Computed values

ZnGeTe2 in #166 by PET-MAD-S 1.6 (machine-learned potential) -> frequency of the lowest Γ-point optical mode (negative values denote imaginary frequencies) -57.98 cm⁻¹
In8AsPSb6 in #44, -0.75% [100] uniaxial strain by r2SCAN -> lattice parameter along the a axis 9.006 angstrom, b-axis lattice constant 9.089 angstrom, cell parameter along the c axis 12.90 angstrom, calculated density 5.518 g/cc, mean NN distance 2.721 angstrom, shortest Sb–neighbor distance in the first coordination shell 2.786 angstrom
beta-IrTi in #221 by r2SCAN -> density of electronic states g(E) within roughly 0.2 eV on either side of the Fermi level 1.683 states/eV per atom
Ti3Pt3Ge2Si in C2221 by PBE -> cell volume per atom 18 A^3/atom
Pb3CdSn2S6 in #65, (100) plane strained biaxially by +1.5%, remaining dimensions unchanged by MACE-MPA-0 (machine-learned potential) -> strain energy 4.166 meV atom⁻¹, ⟨σ_∥⟩ (tension positive) 1.644 GPa
ordered MoSe1.25Te0.75 in #156 by PBE+D3(BJ) -> formation energy per atom -0.5 eV atom⁻¹
ordered Sn0.5Si0.5O2 in #44 by PBE -> effective mass of electrons 0.74 m_e
SnTiN2 in #166 by PBEsol -> cell volume per atom 12 A^3/atom
ordered Ge0.5Si0.5O2 in #5 by LDA -> shortest Si–neighbor distance in the first coordination shell 1.604 angstrom, first-shell Si bond distance (max.) 1.627 angstrom
Ge5OSe4 in #139 by PBEsol -> formation energy per atom -0.3 eV atom⁻¹
ordered Hg0.5Zn0.5Te in #115 by HSE06 -> calculated E_g (direct) 0.470 eV
ordered Si0.5Ge0.5 in #166, +0.5% [0001] uniaxial strain by Tersoff (force field) -> cell volume per atom 21 A^3/atom
ordered In0.5Ga0.5Se in #130 by PBEsol (remark: doubtful: it includes the strain energy of another functional's geometry) -> formation energy per atom -0.5 eV atom⁻¹
smithsonite (ZnCO3) in R-3c by HSE06@PBE -> calculated E_g (direct) 6.553 eV
palladium diselenide in #205, under biaxial strain of +1.5% in the (110) plane by r2SCAN -> calculated band-gap energy 0.0 eV; vs expt.: PdSe2 (orthorhombic, Pbca): band gap 0.4 eV (polycrystal, thermal gap, p-type)
YbSi in #63, -0.8% [100] uniaxial strain by r2SCAN -> frequency of the lowest Γ-point optical mode (negative values denote imaginary frequencies) 85.18 cm⁻¹
HfV3Nb2N6 in #156 by MACE-MPA-0 (machine-learned potential) -> polycrystalline shear modulus in the Voigt-Reuss-Hill approximation 80.88 GPa, polycrystalline Young's modulus (Hill) 221.2 GPa, elastic modulus C11 380.0 GPa, elastic modulus C12 199.6 GPa, elastic modulus C13 239.2 GPa, elastic modulus C33 388.3 GPa
RuCoAl2 in #225 by SevenNet-0 (machine-learned potential) -> cell volume per atom 13 A^3/atom
PtPdSi2 in #31 by MACE-MPA-0 (machine-learned potential) -> cell volume per atom 15 A^3/atom
cubic tungstic oxide, under biaxial strain of -1% in the (001) plane by AM05 -> strain energy 6.583 meV atom⁻¹, ⟨σ_∥⟩ (tension positive) -7.360 GPa
NbWMo2S8 in Pmm2, +0.8% uniaxial strain along [100] by rev-vdW-DF2 -> lattice parameter along the a axis 3.237 angstrom, b-axis lattice constant 12.16 angstrom, cell parameter along the c axis 5.554 angstrom, calculated density 5.508 g/cc, mean NN distance 2.420 angstrom, shortest Nb–neighbor distance in the first coordination shell 2.447 angstrom
zinc-blende boron phosphide in #216, +3% [111] uniaxial strain by GW (G0W0@PBE) -> calculated E_g (direct) 3.767 eV; vs expt.: BP (F-43m): smallest direct gap 4.25 eV (film, photo- and electroreflectance)
VHfSSe3 in #156, spin polarization neglected by PBE+D3(BJ) -> cell volume per atom 21 A^3/atom
titania in #181, under biaxial strain of -2% in the (0001) plane by GFN1-xTB (tight binding) -> calculated band-gap energy 3.1 eV; vs expt.: unstrained TiO2 (phase not stated): band gap 3.2 eV (pure)